| Crystal | Space group | measured | Functional | Volume [Å³ per atom] |
|---|---|---|---|---|
| PtRbCs | Pnma, orthorhombic | - | r2SCAN | 37.9 |
| MnCo₃F₁₂ | P1̄, triclinic | - | r²SCAN+U | 12.1 |
| Ti₂LuSe₄ | C2/m, monoclinic | - | r2SCAN | 22.2 |
| Ga₂Eu₃As₄ | C2/c, monoclinic | - | PBE | 26.0 |
| Li4CrO4 | Cmcm | - | r2SCAN | 9.6 |
| FeKF₅ | C2/c, monoclinic | - | r²SCAN+U | 14.5 |
| copper chromium disulfide | R3m, rhombohedral | volume = 16.35 Å³/atom (300 K, diffraction) | PBE | 16.2 |
| Zn₂BaP₂ | I4/mmm, tetragonal | volume = 21.37 Å³/atom (diffraction) | r2SCAN | 21.3 |
| HfLi₂TeO₆ | R3, rhombohedral | - | r²SCAN+rVV10 | 10.5 |
| RbCo2O3 | Cc | - | r²SCAN+U+rVV10 | 14.2 |
| Mn₃NiLi₂O₈ | R3̄m, rhombohedral | - | r²SCAN+rVV10 | 9.6 |
| sodium vanadyl phosphate | P2₁/c, monoclinic | volume = 11.10 Å³/atom (293 K, diffraction) | r2SCAN | 11.0 |
| IrLiS₂ | P3̄m1, trigonal | - | r2SCAN | 15.9 |
| potassium hexafluorochromate(IV) | Fm3̄m, cubic | - | PBE | 16.5 |
| PdNiRb₂F₆ | I4/mmm, tetragonal | - | HSE06 | 16.1 |
| V₂CdO₅Cl₂ | P2₁/m, monoclinic | - | r²SCAN+rVV10 | 16.8 |